Calculated properties

According to r2SCAN meta-GGA, Ga7PAs6 (R3m) has a formation energy of -0.46 eV per atom. According to CAM-B3LYP, Mg1 O2 (No. 58) has a calculated band gap of 9.38 eV. Experiment gives Mg1 O2 (Pa-3) an optical gap of 4.41 eV (nanostructure, UV-Vis absorption). At the r2SCAN meta-GGA level, Ti2VZn (P4/mmm) shows a resistivity times mean free path, ρλ (in the basal plane) of 7.168 10⁻¹⁶ Ω m² and a resistivity times mean free path, ρλ (along c) of 14.99 10⁻¹⁶ Ω m². At the revTPSS level, Au2 Ba1 Ca1 P2 (No. 164) (remark: doubtful: it includes the strain energy of another functional's geometry) shows a formation energy of -0.87 eV per atom. At the rVV10 level, Hf1 Pt1 Se6 Zr1 (No. 156) shows an elastic constant C33 of 40.54 GPa, an elastic constant C44 of 13.56 GPa and a Poisson's ratio (Hill average) of 0.241. At the r²SCAN+rVV10 level, Ni1 Ru1 Y2 Zn1 (No. 44) (+2% biaxial strain in the (001) plane) shows a volume of 19.2 Å³ per atom. According to rev-vdW-DF2, Al1 Ga4 In1 N1 P5 (No. 8) (remark: doubtful: the gap is so narrow that the bands may be crossed or inverted) has a calculated smallest direct gap of 0.122 eV. At the r2SCAN meta-GGA level, Cs1 K1 Li2 Te2 (No. 164) shows a formation energy of -1.21 eV per atom. At the AM05 level, Ge1 Si6 Sn1 (No. 160) shows a volume of 22.2 Å³ per atom. At the MACE-MPA-0+D3(BJ) (machine-learned potential) level, Hf2 S10 Sn3 (No. 164) (+1.8% shear strain between [11-20] and [0001]) shows an energy relative to the unstrained cell of 0.263 meV/atom and a shear stress of 0.214 GPa. According to GGA-PBEsol, In2 Sb2 Yb1 (No. 164) (on the lattice of YbCd2Sb2) has a density of states within about 0.2 eV of the Fermi level of 0.649 states/eV per atom. At the TASK level, F6 Sr1 Ti1 (No. 166) shows a calculated smallest direct gap of 5.794 eV. According to PET-OMAD-S (machine-learned potential), Cu1 Hf1 Zn1 (No. 71) has a bulk modulus of 117 GPa. At the TASK level, Hg4 S3 Se1 (No. 31) shows a calculated band gap of 0.44 eV. According to HSE06 hybrid DFT, As1 Mg2 P1 Rb2 (No. 99) has a calculated band gap of 2.03 eV. According to GGA-PBEsol, Bi1 La1 O3 (No. 148) (at 2 GPa) (remark: without LO-TO splitting) has a highest zone-center phonon frequency of 543 cm⁻¹. According to GGA-PBEsol, wurtzite-derived MgGeN2 (remark: without LO-TO splitting) has a highest zone-center phonon frequency of 772 cm⁻¹. At the PET-MAD-S 1.6 (machine-learned potential) level, Sc2N (P63mc) (+3.6% biaxial strain in the (11-20) plane) shows an energy relative to the unstrained cell of 26.82 meV/atom and a mean in-plane stress, positive in tension of 7.106 GPa. At the DFT-LDA level, Cd2Zn3S5 (R3m) shows a volume of 20.8 Å³ per atom. At the r²SCAN+rVV10 level, Rb2TaSBr5 (I4mm) shows a volume of 31.1 Å³ per atom. According to r²SCAN+rVV10, Mo1 Si2 Ta1 (No. 25) has a density of states within about 0.2 eV of the Fermi level of 0.510 states/eV per atom, a mean Fermi velocity of 4.643 10⁵ m/s, a Drude plasma energy (mean over directions) of 4.962 eV and a resistivity times mean free path, ρλ (mean over directions) of 11.00 10⁻¹⁶ Ω m². According to MACE-MPA-0 (machine-learned potential), LiAuH2 (R-3m) (-3% uniaxial strain along [11-20]) has a volume of 11.0 Å³ per atom. At the HSE06 hybrid DFT level, C1 K1 N1 (No. 62) shows a volume of 39.6 Å³ per atom. At the HSE06 hybrid DFT level, Ca1 Ge2 Ir1 Ru1 (No. 119) (on the lattice of CaCoRuGe2) (remark: without LO-TO splitting) shows a highest zone-center phonon frequency of 299 cm⁻¹.